First-principles data

DFT-r2SCAN gives KFeHfF₇ (space group Cmcm) a maximum site-projected spin moment of 3.730 μB.
When LiFeMo2O8 (P-1) is measured, the ordered moment is 4.23 μB (for Fe, 1.5 K, neutron powder diffraction). DFT-r2SCAN predicts that LiFeMo₂O₈ (space group P-1) has a maximum site-projected spin moment of 4.140 μB.
Experiment gives CrVO4 (Cmcm) an ordered moment of 2.1 μB (for Cr, 4.2 K). DFT-r2SCAN predicts that CrVO4 (space group P-421m) has a maximum site-projected spin moment of 2.614 μB.
DFT-PBE gives Hf₉Cr₄Co (space group P6₃/mmc) a maximum site-projected spin moment of 0.120 μB.
mBJ gives CoMgCr₄O₈ (space group F-43m) (remark: not the ground state) a maximum site-projected spin moment of 2.801 μB.
DFT-PBE predicts that La₂ScFeO₆ (space group P4/mmm) (at a pressure of 3 GPa) (remark: doubtful) has a maximum site-projected spin moment of 2.105 μB.
DFT-r2SCAN predicts that RbKFeO₂ (space group P2₁2₁2₁) has a maximum site-projected spin moment of 3.510 μB.
PBE+U predicts that Cu₂Bi₂Cr₂O₉ (space group P2₁/c) has a maximum site-projected spin moment of 1.970 μB.
DFT-PBE gives CoNiF₄ (space group Cmmm) (biaxially strained by +3.6% in the (001) plane, cell otherwise fixed) a maximum site-projected spin moment of 2.536 μB and a mean in-plane stress (negative in compression) of 6.182 GPa.
DFT-PBE predicts that CuInF₄ (space group Cmmm) has a maximum site-projected spin moment of 0.141 μB.
r2SCAN+rVV10 gives cubic perovskite lanthanum cobaltite (at a pressure of 10 GPa) (remark: doubtful) a maximum site-projected spin moment of 0.000 μB.
PBE+U predicts that MgCoGa3O7 (space group Cmme) has a maximum site-projected spin moment of 3.060 μB.
DFT-r2SCAN gives Cs₂K₂Fe₃O₆ (space group C2/m) a maximum site-projected spin moment of 3.550 μB.
PBE+U predicts that Ba2GdB16C2 (space group P4/mmm) has a maximum site-projected spin moment of 6.940 μB.
Experimentally, H2NiO2 (P-3m1) has an ordered moment of 2 μB (beta, brucite type, powder, for Ni, neutron diffraction). DFT (LDA) predicts that brucite-type H₂NiO₂ (relaxed from P-3m1) has a maximum site-projected spin moment of 1.581 μB.
DFT-PBE predicts that Mg₃Fe₄Al₂ (space group P-1) has a maximum site-projected spin moment of 2.140 μB.